Calculated properties

Co₄InTl (space group P6̄m2), under an applied pressure of 4 GPa | AM05 | total magnetic moment per atom 0.63 μ_B/atom
CoPtCu₂Al₈ (space group C222) | MACE-MPA-0 (machine-learned potential) | lowest optical phonon frequency at Γ (imaginary shown as negative) 70.67 cm⁻¹
TiTa2Ge2Si4 (space group C2) | DFT-PBE | DOS within ~0.2 eV of EF 0.256 states/eV per atom
ZnGeN2 (space group P-6m2) | PBE+D3(BJ) (remark: without LO-TO splitting) | ω_max(Γ) 659 cm⁻¹ [experimental value: ZnGeN2 (Pna21): highest zone-centre phonon = 785.9 cm⁻¹ (single crystal, polarized micro-Raman)]
MoRu (space group P6̄m2) | DFT-PBE | ρ 11.07 g cm⁻³ | mean NN distance 2.739 angstrom | cell length a 2.770 angstrom | c-axis length 4.447 angstrom | smallest separation between any ruthenium atom and another atom 2.739 angstrom
GeSi₂ (space group C2/m), biaxial ε∥ = -4.5%, (001) plane | SevenNet-0 (machine-learned potential) | energy relative to the unstrained structure 40.53 meV per atom | mean in-plane stress σ∥ (positive = tensile) -6.791 GPa
WSe₂ (tungsten diselenide), two-dimensional crystal, -1% equibiaxial in-plane strain | HSE06@PBE | ionisation energy 5.21 eV
ordered In₀.₅Ga₀.₅AlSe₃ (space group R3) | MACE-MPA-0+D3(BJ) (machine-learned potential) | elastic stiffness c44 17.28 GPa | νH 0.359 | isotropic aggregate VP 4.322 km s⁻¹ | transverse elastic wave velocity in the polycrystal 2.025 km s⁻¹ | Debye characteristic temperature from elastic data 243.2 K
perovskite strontium cobaltite, biaxial ε∥ = -1%, (001) plane | MACE-MPA-0 (machine-learned potential) | volume 11.6 Å3/atom [experimental value: unstrained SrCoO3 (Pm-3m): volume = 11.23 Å³/atom (diffraction)]
WZr4C5 (space group R-3m) | DFT-PBEsol | ρ 8.323 g cm⁻³ | mean NN distance 2.283 angstrom | cell length a 3.250 angstrom | c-axis length 39.84 angstrom | average Zr-site bond length (6 nearest neighbors) 2.321 angstrom
cubic aluminum arsenide, biaxial ε∥ = +1.6%, (110) plane | GW (G₀W₀@PBEsol) | calculated Eg^dir 2.576 eV [experimental value: unstrained AlAs (F-43m): smallest direct gap = 3.13 eV (Γ point)]
In₂AlP₂As (space group P3m1) | DFT-PBE | ΔHf -0.31 eV per atom
CuPd₂AuSn₂ (space group P3̄m1), under an applied pressure of 10 GPa | DFT-PBE | volume 16.5 Å3/atom
Y₃Si₆N₁₁ (space group P4bm), +2% [001] uniaxial strain | HSE06@PBE | calculated Eg^dir 4.376 eV
ordered Hg₀.₅Zn₀.₅S (space group P3m1) | DFT-PBEsol | lowest optical phonon frequency at Γ (imaginary shown as negative) 36.86 cm⁻¹
WAsBr (space group P6̄m2), under an applied pressure of 1.5 GPa | optB88-vdW | DOS within ~0.2 eV of EF 0.742 states/eV per atom
ordered WSe₁.₅Te₀.₅ (space group P3m1), -2% [112̄0] uniaxial strain | rev-vdW-DF2 | cell length a 3.351 angstrom | c-axis length 13.40 angstrom | ρ 9.444 g cm⁻³ | mean NN distance 2.572 angstrom | minimum first-shell distance around W 2.539 angstrom | longest W bond length in the first coordination shell 2.726 angstrom
Ga₂AlP₃ (space group P3m1) | DFT-r2SCAN | volume 20.4 Å3/atom
MoTe₂ (molybdenum ditelluride), two-dimensional crystal | DFT-HSE06 | calculated Eg^dir 1.745 eV
Hf₃CN₂ (space group C2/m) | DFT-PBEsol | DOS within ~0.4 eV of EF 0.255 states/eV per atom | E_rel (reference: C2/m ordering, 50% unlike pairs) 9.566 meV per atom
MoS₂ (molybdenum(IV) sulfide), two-dimensional crystal, -1.6% equibiaxial in-plane strain | GFN1-xTB (tight binding) | lowest optical phonon frequency at Γ (imaginary shown as negative) 248.2 cm⁻¹
CP₂ (space group Pa3̄) | DFT-PBEsol | ΔHf 1.25 eV per atom
ordered ZnS₀.₂Se₀.₄Te₀.₄ (space group R3m) | Stillinger-Weber (force field) | lowest optical phonon frequency at Γ (imaginary shown as negative) 41.61 cm⁻¹
ZrNbO₄ (space group P2₁/m) | DFT-PBEsol | ΔHf -2.96 eV per atom
W5Mo2 (space group Fmmm) | LDA (VWN) | DOS within ~0.2 eV of EF 0.549 states/eV per atom
Ga₃P₂As (space group P4̄m2), +0.75% [100] uniaxial strain | DFT-PBEsol | c-axis length 16.46 angstrom | ρ 4.562 g cm⁻³ | mean NN distance 2.382 angstrom | minimum first-shell distance around Ga 2.366 angstrom | longest Ga bond length in the first coordination shell 2.433 angstrom | mean transverse strain ε_trans -0.169 %
Fe₂PtPd (space group Pmmm) | SCAN | total magnetic moment per atom 1.74 μ_B/atom
Re₂WTaTe₈ (space group Pm) | rev-vdW-DF2 | DOS within ~0.4 eV of EF 0.440 states/eV per atom
AgCuGa (space group R3m) | PET-OMAD-S (machine-learned potential) | ΔHf 0.00 eV per atom
Ni₃In₂Sb₂ (space group Cm), biaxial ε∥ = -1.5%, (010) plane | DFT-PBE | DOS within ~0.2 eV of EF 0.469 states/eV per atom | energy relative to the unstrained structure 3.782 meV per atom | mean in-plane stress σ∥ (positive = tensile) -2.250 GPa
TaNO (space group C2/m), +1.6% equibiaxial strain in (001), other strain components zero | DFT-PBEsol (remark: doubtful) | hole effective mass (harmonic mean over directions) 1.198 m_e
K₄PbI₆ (space group Pbam), +3% [001] uniaxial strain | HSE06@PBE | calculated Eg 3.70 eV